Calculated properties

Tm2MoO6 [#15] by r2SCAN shifted to the HSE06 gap => refractive index in the long-wavelength limit 2.14, optical dielectric constant 4.59, refractive index n (λ = 589 nm) 2.21, birefringence Δn at long wavelengths 0.109, birefringence value (Δn) at λ = 589 nm 0.124, constringence 24
TlPbBr2Cl [Cmcm] by r2SCAN shifted to the HSE06 gap + spin-orbit coupling => refractive index in the long-wavelength limit 2.25, optical dielectric constant 5.06, refractive index n (λ = 589 nm) 2.40, birefringence Δn at long wavelengths 0.137, birefringence value (Δn) at λ = 589 nm 0.183, constringence 10
LiAg2IBr6 [#1] by r2SCAN+rVV10 shifted to the HSE06 gap => refractive index in the long-wavelength limit 2.79, optical dielectric constant 7.79, refractive index n (λ = 589 nm) 2.69, birefringence Δn at long wavelengths 1.477, birefringence value (Δn) at λ = 589 nm 1.798, absorption threshold for vertical transitions at α = 1 μm⁻¹ 1.43 eV
Fr2Na3H5 [#12] by r2SCAN shifted to the HSE06 gap => refractive index in the long-wavelength limit 1.72, optical dielectric constant 2.95, refractive index n (λ = 589 nm) 1.78, birefringence Δn at long wavelengths 0.024, birefringence value (Δn) at λ = 589 nm 0.029, constringence 17
FeInO2Cl2 [#25] by r2SCAN+U+rVV10 shifted to the HSE06 gap => refractive index in the long-wavelength limit 1.98, optical dielectric constant 3.93, refractive index n (λ = 589 nm) 2.06, birefringence Δn at long wavelengths 0.075, birefringence value (Δn) at λ = 589 nm 0.092, constringence 16
TiVO4 [#65] by r2SCAN+U shifted to the HSE06 gap => refractive index in the long-wavelength limit 2.50, optical dielectric constant 6.26, refractive index n (λ = 589 nm) 2.65, birefringence Δn at long wavelengths 0.105, birefringence value (Δn) at λ = 589 nm 0.116, absorption threshold for vertical transitions at α = 1 μm⁻¹ 2.70 eV
CsTiSe2S [#2] by r2SCAN+rVV10 shifted to the HSE06 gap => refractive index in the long-wavelength limit 2.59, optical dielectric constant 6.71, refractive index n (λ = 589 nm) 3.55, birefringence Δn at long wavelengths 0.675, birefringence value (Δn) at λ = 589 nm 2.332, absorption threshold for vertical transitions at α = 1 μm⁻¹ 1.84 eV
Na2Fe2Cl7 [#4] by r2SCAN+U+rVV10 shifted to the HSE06 gap => refractive index in the long-wavelength limit 1.72, optical dielectric constant 2.96, refractive index n (λ = 589 nm) 1.78, birefringence Δn at long wavelengths 0.030, birefringence value (Δn) at λ = 589 nm 0.043, absorption threshold for vertical transitions at α = 1 μm⁻¹ 2.96 eV
Mg2MnSnO6 [#146] by r2SCAN+U shifted to the HSE06 gap => refractive index in the long-wavelength limit 2.13, optical dielectric constant 4.54, refractive index n (λ = 589 nm) 2.23, birefringence Δn at long wavelengths 0.005, birefringence value (Δn) at λ = 589 nm 0.010, constringence 15
Fr2KInF6 [#225] by r2SCAN shifted to the HSE06 gap + spin-orbit coupling => refractive index in the long-wavelength limit 1.53, optical dielectric constant 2.33, refractive index n (λ = 589 nm) 1.54, constringence 80, absorption threshold for vertical transitions at α = 1 μm⁻¹ 7.52 eV, theoretical E_onset − Eg 0.11 eV
VHTeSe [R3m] by r2SCAN+rVV10 shifted to the HSE06 gap => refractive index in the long-wavelength limit 3.87, optical dielectric constant 15.0, refractive index n (λ = 589 nm) 5.18, birefringence Δn at long wavelengths 0.701, birefringence value (Δn) at λ = 589 nm 1.806, absorption threshold for vertical transitions at α = 1 μm⁻¹ 1.79 eV
Cs4AuH3 [Pmmm] by r2SCAN+rVV10 shifted to the HSE06 gap => refractive index in the long-wavelength limit 1.85, optical dielectric constant 3.41, refractive index n (λ = 589 nm) 1.96, birefringence Δn at long wavelengths 0.010, birefringence value (Δn) at λ = 589 nm 0.027, absorption threshold for vertical transitions at α = 1 μm⁻¹ 2.68 eV
CuMoSbO6 [#102] by r2SCAN+U shifted to the HSE06 gap => refractive index in the long-wavelength limit 2.43, optical dielectric constant 5.88, refractive index n (λ = 589 nm) 2.77, birefringence Δn at long wavelengths 0.013, birefringence value (Δn) at λ = 589 nm 0.208, absorption threshold for vertical transitions at α = 1 μm⁻¹ 2.24 eV
Cs4USe4 [#121] by r2SCAN+rVV10 shifted to the HSE06 gap => refractive index in the long-wavelength limit 1.88, optical dielectric constant 3.52, refractive index n (λ = 589 nm) 1.93, birefringence Δn at long wavelengths 0.016, birefringence value (Δn) at λ = 589 nm 0.018, constringence 21
Cs2KU2Si4O14 [#10] by r2SCAN+U shifted to the HSE06 gap => refractive index in the long-wavelength limit 1.70, optical dielectric constant 2.89, refractive index n (λ = 589 nm) 1.72, birefringence Δn at long wavelengths 0.089, birefringence value (Δn) at λ = 589 nm 0.103, constringence 36
C14H14FeO7 [P21] by r2SCAN+rVV10 shifted to the HSE06 gap => refractive index in the long-wavelength limit 1.72, optical dielectric constant 2.97, refractive index n (λ = 589 nm) 1.76, birefringence Δn at long wavelengths 0.035, birefringence value (Δn) at λ = 589 nm 0.038, constringence 29
RbY(NH2)4 [#15] by r2SCAN shifted to the HSE06 gap => refractive index in the long-wavelength limit 1.64, optical dielectric constant 2.68, refractive index n (λ = 589 nm) 1.66, birefringence Δn at long wavelengths 0.030, birefringence value (Δn) at λ = 589 nm 0.038, constringence 33
ZnSe [P42/mnm] by r2SCAN shifted to the HSE06 gap => refractive index in the long-wavelength limit 2.40, optical dielectric constant 5.78, refractive index n (λ = 589 nm) 2.56, birefringence Δn at long wavelengths 0.008, birefringence value (Δn) at λ = 589 nm 0.003, absorption threshold for vertical transitions at α = 1 μm⁻¹ 2.59 eV; vs observed: ZnSe (F-43m): electronic permittivity 5.9; ZnSe (phase not stated): refractive index 2.66 (single crystal, at 550 nm, cubic)
K2Y2HfSe6 [#12] by r2SCAN+rVV10 shifted to the HSE06 gap => refractive index in the long-wavelength limit 2.36, optical dielectric constant 5.55, refractive index n (λ = 589 nm) 2.55, birefringence Δn at long wavelengths 0.198, birefringence value (Δn) at λ = 589 nm 0.295, absorption threshold for vertical transitions at α = 1 μm⁻¹ 3.22 eV
ScNbCo2Bi2 [#31] by r2SCAN shifted to the HSE06 gap => refractive index in the long-wavelength limit 4.38, optical dielectric constant 19.2, refractive index n (λ = 589 nm) 6.58, birefringence Δn at long wavelengths 0.043, birefringence value (Δn) at λ = 589 nm 0.060, absorption threshold for vertical transitions at α = 1 μm⁻¹ 1.59 eV
CaPb2UO6 [P21/c] by r2SCAN shifted to the HSE06 gap => refractive index in the long-wavelength limit 2.20, optical dielectric constant 4.84, refractive index n (λ = 589 nm) 2.27, birefringence Δn at long wavelengths 0.080, birefringence value (Δn) at λ = 589 nm 0.087, constringence 22
CsNaGa2H8 [R-3] by r2SCAN shifted to the HSE06 gap => refractive index in the long-wavelength limit 1.62, optical dielectric constant 2.63, refractive index n (λ = 589 nm) 1.65, birefringence Δn at long wavelengths 0.009, birefringence value (Δn) at λ = 589 nm 0.009, constringence 32
ZnN2F2 [#164] by r2SCAN+rVV10 shifted to the HSE06 gap => refractive index in the long-wavelength limit 1.46, optical dielectric constant 2.14, refractive index n (λ = 589 nm) 1.47, birefringence Δn at long wavelengths 0.106, birefringence value (Δn) at λ = 589 nm 0.110, constringence 86
Ba2Cu2TeSF2 [#99] by r2SCAN shifted to the HSE06 gap => refractive index in the long-wavelength limit 2.35, optical dielectric constant 5.51, refractive index n (λ = 589 nm) 2.51, birefringence Δn at long wavelengths 0.129, birefringence value (Δn) at λ = 589 nm 0.198, absorption threshold for vertical transitions at α = 1 μm⁻¹ 2.69 eV
CaCF [C2/m] by r2SCAN shifted to the HSE06 gap => refractive index in the long-wavelength limit 1.76, optical dielectric constant 3.11, refractive index n (λ = 589 nm) 1.80, birefringence Δn at long wavelengths 0.241, birefringence value (Δn) at λ = 589 nm 0.275, constringence 30
NaEuCu2F8 [#97] by r2SCAN shifted to the HSE06 gap => refractive index in the long-wavelength limit 1.54, optical dielectric constant 2.37, refractive index n (λ = 589 nm) 1.56, birefringence Δn at long wavelengths 0.039, birefringence value (Δn) at λ = 589 nm 0.045, constringence 32
C5H5CuN3O5 [#62] by r2SCAN+rVV10 shifted to the HSE06 gap => refractive index in the long-wavelength limit 1.72, optical dielectric constant 2.98, refractive index n (λ = 589 nm) 1.76, birefringence Δn at long wavelengths 0.163, birefringence value (Δn) at λ = 589 nm 0.172, constringence 27
C18H26N2O20Yb2 [#2] by r2SCAN+rVV10 shifted to the HSE06 gap => refractive index in the long-wavelength limit 1.57, optical dielectric constant 2.46, refractive index n (λ = 589 nm) 1.58, birefringence Δn at long wavelengths 0.168, birefringence value (Δn) at λ = 589 nm 0.177, constringence 61
Pb5TeO8 [#14] by r2SCAN shifted to the HSE06 gap => refractive index in the long-wavelength limit 2.28, optical dielectric constant 5.18, refractive index n (λ = 589 nm) 2.38, birefringence Δn at long wavelengths 0.025, birefringence value (Δn) at λ = 589 nm 0.028, constringence 16
cobalt(II) hexafluoroarsenate [#2] by r2SCAN+U+rVV10 shifted to the HSE06 gap => refractive index in the long-wavelength limit 1.49, optical dielectric constant 2.22, refractive index n (λ = 589 nm) 1.50, birefringence Δn at long wavelengths 0.003, birefringence value (Δn) at λ = 589 nm 0.003, constringence 76
Co3PaO6 [#2] by r2SCAN+U shifted to the HSE06 gap => refractive index in the long-wavelength limit 2.02, optical dielectric constant 4.06, refractive index n (λ = 589 nm) 2.13, birefringence Δn at long wavelengths 0.251, birefringence value (Δn) at λ = 589 nm 0.372, absorption threshold for vertical transitions at α = 1 μm⁻¹ 2.63 eV
C4H14CaN2O7 [#2] by r2SCAN+rVV10 shifted to the HSE06 gap => refractive index in the long-wavelength limit 1.54, optical dielectric constant 2.36, refractive index n (λ = 589 nm) 1.55, birefringence Δn at long wavelengths 0.094, birefringence value (Δn) at λ = 589 nm 0.099, constringence 64